Simulation summary

With DFT-LDA, we obtain for hexagonal BN (uniaxially strained by +0.75% along [1$\bar{1}$00]) (remark: without LO-TO splitting) a top zone-centre optical mode of 1380 cm^-1. In the lab, unstrained BN (hexagonal, AA' stacking, P63/mmc) shows a highest zone-centre phonon of 1366 cm⁻¹ (Raman spectroscopy).
Calculations on BaVPO6 in P312 with PET-OMAD-S (machine-learned potential) yield an elastic stiffness coefficient c$_{44}$ of 39.36 GPa, a Poisson's ratio (Voigt–Reuss–Hill average) of 0.320, a longitudinal wave speed c$_L$ in a polycrystal of 6.330 km s⁻¹, a polycrystalline transverse sound velocity of 3.260 km s⁻¹ and a Debye temperature from elastic constants of 465.0 K.
With PET-OMat-S (machine-learned potential), we obtain for tetragonal Rb$_2$HfBr$_6$ in I4/m a ΔH$_f$ of -1.80 eV/atom.
Calculations on MgO in P3m1 (+2.4% shear strain between [1-100] and [11-20]) with rigid-ion Morse (force field) yield an elastic strain energy of 0.580 meV/atom and a shear stress component of 0.636 GPa.
Calculations on monoclinic ZrNb$_3$Pd$_4$Ga$_4$ in Cm with r²SCAN yield a calculated energy gap of 0.00 eV.
With GGA-PBEsol, we obtain for Cs2PbSe2O8 in R-3m a ΔH$_f$ of -1.26 eV/atom.
Calculations on tetragonal VIr$_5$ in P4/mmm with MACE-MPA-0 (machine-learned potential) yield a volume per atom of 14.3 A^3/atom.
With rMS-RPBEl, we obtain for Al6As5N in P31m (remark: doubtful: it includes the strain energy of another functional's geometry) a formation energy referenced to the P63mc phases of AlN and AlAs of 101.7 meV/atom.
With GGA-PBEsol, we obtain for rhombohedral Ba$_2$RhPd in R3m (uniaxially strained by +0.75% along [1$\bar{1}$00]) a lowest optical phonon frequency at Γ (imaginary shown as negative) of 50.04 cm^-1.
Calculations on trigonal ZrHf$_2$SSe$_5$ in P3m1 (uniaxially strained by -0.5% along [11$\bar{2}$0]) with rVV10 yield an elastic strain energy of 0.213 meV/atom and a σ$_{uniaxial}$ (tensile > 0) of -0.538 GPa.
With SG4, we obtain for alpha-VIr (remark: doubtful: the average over energy may be far from the value at the Fermi level itself, and can even change the other way) a density of states within about 0.2 eV of the Fermi energy of 0.678 states/eV per atom.
With GGA-PBEsol, we obtain for tetragonal LuInV$_2$O$_8$ in I$\bar{4}$ a static ε$_r$ of 18.9.
With PET-OMat-S (machine-learned potential), we obtain for L12 Pd3Sn in Pm-3m a volume per atom of 16.5 A^3/atom. As measured, it has a volume of 15.71 Å³/atom (diffraction).
Calculations on Sr2Al3GaS4Se4 in Pm with rev-vdW-DF2 (remark: doubtful: it includes the strain energy of another functional's geometry) yield a formation energy referenced to the Cccm phases of SrGa$_2$S$_2$Se$_2$ and SrAl$_2$S$_2$Se$_2$ of 0.698 meV/atom.
Calculations on cubic MgMo$_2$O$_4$ in Fd$\bar{3}$m with GGA-PBEsol (remark: without LO-TO splitting) yield a top zone-centre optical mode of 749 cm^-1.
Calculations on MoCo3Si4 in R3 with GFN1-xTB (tight binding) yield a lowest optical phonon frequency at Γ (imaginary shown as negative) of 82.00 cm^-1.
Calculations on rhombohedral YIr$_2$Zn in R3m with GGA-PBEsol yield a Debye temperature from elastic constants of 253.8 K.
With HSE03, we obtain for L12 ZrRh3 in Pm-3m (+1.2% biaxial strain in the (111) plane) a volume per atom of 15.3 A^3/atom. In the lab, unstrained ZrRh3 (Pm-3m) shows a volume of 15.06 Å³/atom (diffraction).
With WC, we obtain for cubic MgYPdGa in F$\bar{4}$3m a density of states within about 0.2 eV of the Fermi energy of 0.504 states/eV per atom and a mean Fermi velocity ⟨v$_F$⟩ of 6.344 10⁵ m/s.
Calculations on tetragonal BaRhGa$_3$ in I4mm with r²SCAN yield a resistivity ρ at 300 K of 34.5 micro-ohm cm.
With Stillinger-Weber (force field), we obtain for zinc-blende ZnSe in F-43m (-1% biaxial strain in the (110) plane) a volume per atom of 22.5 A^3/atom. Experimentally, unstrained ZnSe (F-43m) has a volume of 22.76 Å³/atom (diffraction).
Calculations on hcp Ru in P63/mmc (+3% uniaxial strain along [11-20]) with vdW-DF3-opt2 yield a volume per atom of 13.7 A^3/atom. Experimentally, unstrained Ru (P63/mmc) has a volume of 13.55 Å³/atom (diffraction).
Calculations on TiWP in Pmmn with GGA-PBEsol yield a density of states within about 0.2 eV of the Fermi energy of 0.632 states/eV per atom, an isotropic shear modulus μ (Hill approximation) of 95.84 GPa, a Young's modulus E in the Hill approximation of 250.3 GPa, a direction-averaged Drude plasma frequency of 3.991 eV, an orientationally averaged ρλ figure of merit of 12.33 10⁻¹⁶ Ω m² and a Poisson's ratio (Voigt–Reuss–Hill average) of 0.306.
Calculations on cubic BaSrTiNbO$_6$ in F$\bar{4}$3m with OFR2 yield a density of states within about 0.2 eV of the Fermi energy of 0.214 states/eV per atom.
With GGA-PBEsol, we obtain for orthorhombic SrO$_2$ in Cmcm (uniaxially strained by +1.5% along [001]) a static ε$_r$ of 7.3.
Calculations on tetragonal LiO in P4$_2$/mnm (under 3 GPa pressure) with RS-DDH yield a calculated minimum direct energy gap of 8.124 eV. When LiO (P63/mmc) at ambient pressure is measured, the optical gap is 3.0 eV (powder, 295 K, UV/Vis diffuse reflectance).
With MS2, we obtain for monoclinic Li$_2$BaI$_4$ in C2/m (remark: doubtful: it includes the strain energy of another functional's geometry) a ΔH$_f$ of -1.64 eV/atom.
Calculations on tetragonal CuHg$_2$GaS$_4$ in I$\bar{4}$2m with PET-OMat-S (machine-learned potential) (remark: without LO-TO splitting) yield a top zone-centre optical mode of 299 cm^-1.
With r2SCAN+rVV10, we obtain for Pb2ZnO2I2 in C2/m a volume per atom of 23.9 A^3/atom.
Calculations on rhombohedral In$_3$Ga$_3$AlAs$_7$ in R3m with PET-MAD-S 1.6 (machine-learned potential) (remark: without LO-TO splitting) yield a top zone-centre optical mode of 368 cm^-1.
Calculations on K2GeBr4 in C2/m (+1% biaxial strain in the (001) plane) with HSE yield a calculated energy gap of 3.09 eV.
With r²SCAN, we obtain for rhombohedral ordered Mg$_{0.4}$Cd$_{0.6}$Se$_{0.6}$Te$_{0.4}$ in R3m (uniaxially strained by -2.4% along [0001]) (remark: without LO-TO splitting) a top zone-centre optical mode of 318 cm^-1.